HSE06, on the structure from r²SCAN run on calcite-type lutetium borate finished: ε_∞ (HSE06) = 3.11
HSE06, on the structure from r²SCAN run on VH2BO5 [Cc, #9] finished: ε_∞ (HSE06) = 3.79
HSE06, on the structure from r²SCAN+rVV10 run on CsSbB6O12 [R3] finished: ε_∞ (HSE06) = 2.38
HSE06, on the structure from r²SCAN run on PbFCl-type lanthanum oxychloride finished: ε_∞ (HSE06) = 3.87
HSE06, on the structure from r²SCAN run on calcium chlorite [C2, #5] finished: ε_∞ (HSE06) = 2.53
HSE06, on the structure from r²SCAN run on thoria [Fm-3m, #225] finished: ε_∞ (HSE06) = 4.26 [experiment: electronic permittivity = 4.3 (square of refractive index above lattice frequencies)]
HSE06, on the structure from r²SCAN run on Sr3O(O2)2 [C2/m] finished: ε_∞ (HSE06) = 3.10
HSE06, on the structure from r²SCAN run on CsHfF5 [Cm, #8] finished: ε_∞ (HSE06) = 2.26
HSE06, on the structure from r²SCAN run on Al2CO [R-3m] finished: ε_∞ (HSE06) = 5.32
HSE06, on the structure from r²SCAN+rVV10 run on LiF2 [C2/m, #12] finished: ε_∞ (HSE06) = 2.05
HSE06, on the structure from PBEsol run on CaTiO3 [R-3] finished: ε_∞ (HSE06) = 4.08 [experiment: CaTiO3 (Pnma): electronic permittivity = 5.7 (single crystal, infrared reflectivity fit)]
HSE06, on the structure from r²SCAN run on ordered LiBeSb0.5As0.5 [P3m1, #156] finished: ε_∞ (HSE06) = 10.66
HSE06, on the structure from r²SCAN+rVV10 run on Na2PtC2 [P-3m1] finished: ε_∞ (HSE06) = 7.23
HSE06, on the structure from r²SCAN run on KSb(BO3)2 [R-3, #148] finished: ε_∞ (HSE06) = 2.68
HSE06, on the structure from r²SCAN run on CsCaLu(CN2)F4 [Pnma, #62] finished: ε_∞ (HSE06) = 2.30
HSE06, on the structure from r²SCAN+rVV10 run on Li4ICl3 [Pm-3m] finished: ε_∞ (HSE06) = 3.08
HSE06, on the structure from r²SCAN run on Cs2RbTlF6 [Fm-3m, #225] finished: ε_∞ (HSE06) = 2.18
HSE06, on the structure from r²SCAN run on Y2CO [R-3m, #166] finished: ε_∞ (HSE06) = 11.44
HSE06, on the structure from r²SCAN run on RbTlC4O4 [C2/m, #12] finished: ε_∞ (HSE06) = 2.96
HSE06, on the structure from r²SCAN run on Na3TlF6 [R3, #146] finished: ε_∞ (HSE06) = 2.01
HSE06, on the structure from r²SCAN run on α-sodium antimony disulfide finished: ε_∞ (HSE06) = 6.56
HSE06, on the structure from r²SCAN run on KLuMg(CN2)F4 [Pnma, #62] finished: ε_∞ (HSE06) = 2.40
HSE06, on the structure from r²SCAN run on NaCd(SCN)3 [P63/m] finished: ε_∞ (HSE06) = 2.52
HSE06, on the structure from r²SCAN run on NaClO2 [C2/c, #15] finished: ε_∞ (HSE06) = 2.44
HSE06, on the structure from r²SCAN+rVV10 run on ordered CsBr0.5Cl2.5 [P2_1/m, #11] finished: ε_∞ (HSE06) = 3.01
HSE06, on the structure from r²SCAN run on 3R β-copper thiocyanate [R3m, #160] finished: ε_∞ (HSE06) = 4.02
HSE06, on the structure from r²SCAN+rVV10 run on rutile magnesium fluoride [P4_2/mnm, #136] finished: ε_∞ (HSE06) = 1.92 [experiment: electronic permittivity = 1.91 (rutile)]
HSE06, on the structure from r²SCAN+rVV10 run on Be2B3P7O24 [C222, #21] finished: ε_∞ (HSE06) = 2.12
HSE06, on the structure from r²SCAN run on otavite (cadmium carbonate) finished: ε_∞ (HSE06) = 2.99
HSE06, on the structure from r²SCAN run on LaBr3(ClO2)2 [C2/m] finished: ε_∞ (HSE06) = 3.86
HSE06, on the structure from r²SCAN+rVV10 run on Cu2ZnSiSe4 [Pc] finished: ε_∞ (HSE06) = 7.06
HSE06, on the structure from r²SCAN run on NaSr3TaO6 [R-3c] finished: ε_∞ (HSE06) = 3.46